DFT results

Within PBE, MnP-type PtGe is found to have a volume of 16.9 Å³/atom. In the lab, it shows a volume of 16.14 Å³/atom (diffraction).

Within PBEsol, Li₄TeO₅ (space group P-1, #2) (-1.5% biaxial strain in the (010) plane) is found to have a volume of 9.0 Å³/atom. In the lab, unstrained Li4TeO5 (P-1) shows a volume of 9.12 Å³/atom (diffraction).

Within LDA, Ba₂ZrTiO₆ (space group P4/mmm, #123) (+4.5% uniaxial strain along [001]) is found to have a volume of 13.6 Å³/atom.

Within PET-MAD-S 1.6 (machine-learned potential), ScZn2Te3F (space group P-6m2) is found to have a volume of 21.4 Å³/atom.

Li₂AgSn (space group F-43m, #216) (at 5 GPa) was studied in PET-MAD-S 1.6 (machine-learned potential), where its volume equals 16.1 Å³/atom. In experiments on Li2AgSn (F-43m) at ambient pressure, the volume is 17.58 Å³/atom (diffraction).

Within PET-MAD-S 1.6 (machine-learned potential), α-WSi₂ (-2.4% uniaxial strain along [001]) is found to have a volume of 13.1 Å³/atom. Measurements on unstrained WSi2 (I4/mmm) find a volume of 13.48 Å³/atom (diffraction).

Au₂BiSbS₄ (space group Cc, #9) was studied in PBE, where its volume equals 34.0 Å³/atom.

Within PET-OMat-S (machine-learned potential), Pt3Cd3Ga2 (space group Pmm2) is found to have a volume of 18.1 Å³/atom.

Within PBE+D3(BJ), In2PI (space group P3m1) (+0.8% biaxial strain in the (0001) plane) is found to have a volume of 29.0 Å³/atom.

MoSSe (space group P-3m1, #164) was studied in GFN1-xTB (tight binding) (remark: doubtful: it relaxed to a cell whose proportions differ from the given one's by over 8%), where its volume equals 19.1 Å³/atom.

Within LDA, Li2TaNbO6 (space group C2) is found to have a volume of 11.4 Å³/atom.

Within PBEsol, beta-LiPb (-2.4% uniaxial strain along [110]) is found to have a volume of 21.3 Å³/atom. Measurements on unstrained LiPb (Pm-3m) find a volume of 21.84 Å³/atom (diffraction).